First-principles data

YCrO4 [I41/amd] by GGA-PBE -> magnetic moment 0.17 μB per atom
Y3Bi5Se12 [Pm] by HSE06 -> theoretical band gap 1.42 eV
cesium potassium scandium fluoride Cs$_2$KScF$_6$ [Fm-3m] by r²SCAN -> density 3.99 g/cm³, energy above competing phases -42 meV/atom, cohesive energy 4.75 eV/atom
cesium tetrachlorogallate [P-42$_1$c] by GGA-PBE -> formation energy -1.58 eV per atom
lithium cobalt fluoride LiCoF$_4$ [P2$_1$/c], element: Li by r2SCAN+U -> theoretical band gap with all the Li removed 1.05 eV
FeTi(BO$_3$)$_2$ [P-3] by r2SCAN+U -> formation energy -2.56 eV per atom
magnesium iridium hydride Mg$_2$IrH$_5$ [P4/nmm] by r²SCAN -> formation energy -0.43 eV per atom
CaU2N4 [R-3m] by a search for the first reaction (r2SCAN), in part estimated by learned potentials (remark: the crystal is unstable) -> energy given off on taking up solid Fe 0.11 eV per atom
Lu6Y6Ni5Ga2 [Imm2] by the learned potential PET-OMATPES, at its own relaxed structure and not DFT's -> volume in a learned potential, at its own relaxed structure 23.09 Å³ per atom, formation energy in a learned potential, at its own relaxed structures -0.388 eV per atom, energy above rivals in a learned potential, at its own relaxed structures 53 meV per atom
FrCsSe2 [P63/mmc] by HSE06 -> theoretical band gap 2.01 eV
Sr$_5$(BO$_3$)$_3$Cl [C222$_1$] by r²SCAN -> volume 14.7 Å³ per atom; vs observed: volume 14.64 Å³/atom (diffraction)
Tl$_2$Ag$_2$TeS [P2$_1$/m] by r2SCAN+rVV10 -> bulk modulus 35 GPa
HP2O2F3 [P-1] by r2SCAN+D3 -> density 2.29 g/cm³
La2Te3 [R-3c] by HSE06 -> theoretical band gap 1.50 eV; vs observed: La2Te3 (I-43d): band gap 1.4 eV
Lu2Rh2O7 [Fd-3m] by r²SCAN -> density 8.83 g/cm³, energy above competing phases -14 meV/atom, cohesive energy 5.87 eV/atom, states at Fermi level 0.25 per eV per atom
strontium iron hydride SrFeH$_8$ [P2$_1$/m], no spin by GGA-PBE -> volume 8.3 Å³ per atom
potassium sodium lutetium oxide KNaLu$_2$O$_4$ [R-3m] by r2SCAN with spin-orbit coupling -> band gap with spin-orbit coupling in r2SCAN 4.14 eV
Sb$_3$O$_2$ClF$_4$ [P-1] by r2SCAN+rVV10 -> volume 18.3 Å³ per atom
iron oxyhydroxide [Cmc2$_1$] by r2SCAN+U+rVV10 -> volume 9.6 Å³ per atom; vs observed: FeO(OH) (Pnma): volume 8.63 Å³/atom (273 K, diffraction)
barium ruthenium oxide BaRu$_2$O$_6$ [P-31m] by r²SCAN -> formation energy -1.61 eV per atom
ThCl$_2$F$_2$ [Pnma] by r2SCAN+rVV10 -> magnetic moment 0.00 μB per atom
sodium nickel iron oxide Na$_2$NiFe$_2$O$_5$ [C2/m] by r2SCAN+U -> volume 10.2 Å³ per atom
intermetallic CsCaBi [P4/nmm] by r2SCAN+rVV10 -> bulk modulus 18 GPa
VAsO$_4$ [I4$_1$md] by r²SCAN -> volume 9.8 Å³ per atom